formula	symmetry	case	functional	result	measured
SnGeSeTe	#11	+1% [010] uniaxial strain	rVV10	calculated minimum direct energy gap 0.483 eV	-
NaLi2As	#160	in the NaLi2P lattice	M11	calculated minimum direct energy gap 4.631 eV	-
GaAsS4	#82	in the AlAsS4 lattice	LDA	calculated minimum direct energy gap 1.959 eV	-
NaAlAsH	#186	+1% [11-20] uniaxial strain	rSCAN	calculated minimum direct energy gap 2.970 eV	-
ScGa4AlN6	#156	-	HSE	calculated minimum direct energy gap 3.270 eV	-
WN2	#187	(10-10) biaxial strain, ε = +2.4%	TASK	calculated minimum direct energy gap 1.354 eV	-
Al3AsSb2	#119	(001) biaxial strain, ε = -2.4%	GGA-PBEsol	calculated minimum direct energy gap 0.875 eV	-
Li7TaO6	#146	-	HSE	calculated minimum direct energy gap 5.946 eV	-
ordered BaS0.5Se0.5	#166	-	revPBE0	calculated minimum direct energy gap 3.935 eV	-
AlPO4	#4	-	HISS	calculated minimum direct energy gap 8.333 eV	-
TlPF4	C2	-	r2SCANh	calculated minimum direct energy gap 5.208 eV	-
In5NP3As	Imm2	-3% uniaxial strain along [100], other dimensions held	r2SCAN+D3(BJ)	calculated minimum direct energy gap 0.151 eV	-
GePtS2Se2	#44	in the SnPtS2Se2 lattice	evGW@r2SCAN	calculated minimum direct energy gap 1.258 eV	-
B2CO	#122	at p = 10 GPa	HSE	calculated minimum direct energy gap 5.022 eV	-
SnC2N2Te2	#2	-	rVV10	calculated minimum direct energy gap 1.883 eV	-
PdPbF6	R-3	+1% biaxial strain in the (0001) plane	SG4	calculated minimum direct energy gap 1.877 eV	-
ScAg3As2O8	#12	ε = +3% along [010], all other strain components zero	TM	calculated minimum direct energy gap 1.136 eV	-
CuAl3Sb2Te2	#115	-	WC	calculated minimum direct energy gap 0.770 eV	-
NaBaLaWO6	#216	-	B1WC	calculated minimum direct energy gap 3.822 eV	-
CuAu-ordered Ga0.5Al0.5As	-	-	DD-PBE0	calculated minimum direct energy gap 1.574 eV	-
SrOBr	#12	at p = 6 GPa	HSE06+D3	calculated minimum direct energy gap 4.663 eV	-
KLa2NbO6	#12	(010) biaxial strain, ε = -1.5%	HSE	calculated minimum direct energy gap 5.371 eV; elastic strain energy 4.669 meV atom⁻¹; mean in-plane stress σ_∥ (positive = tensile) -3.254 GPa	-
BaBeGeO4	Cm	on the lattice of BaBeSiO4	CAM-B3LYP	calculated minimum direct energy gap 9.073 eV	-
ordered AlSe0.5S0.5	#160	-	GAM	calculated minimum direct energy gap 2.720 eV	-
BaSrCa2Sb2O	#107	-	r²SCAN	calculated minimum direct energy gap 1.003 eV	-
NaSnIrH6	#156	-	DSH+SOC	calculated minimum direct energy gap 3.099 eV	-
Ga4AlSbAs4	R3m	-	HSE	calculated minimum direct energy gap 0.581 eV; hole conductivity effective mass (directional harmonic mean) 0.168 m0	-
InTe	#166	(0001) biaxial strain, ε = -2.4%	HSE06+D3(BJ)	calculated minimum direct energy gap 1.437 eV	unstrained InTe (I4/mcm): band gap = 0.22 eV (polycrystal, optical absorption)
CdSiAsP	#24	-	HSE	calculated minimum direct energy gap 1.879 eV	-
GaBNP	#156	at p = 8 GPa	HSE	calculated minimum direct energy gap 1.625 eV	-
AgScSnS4	Imma	-	HISS+SOC	calculated minimum direct energy gap 1.322 eV	-
CdPb2S3	#71	-	DD-RSH-CAM	calculated minimum direct energy gap 1.752 eV	-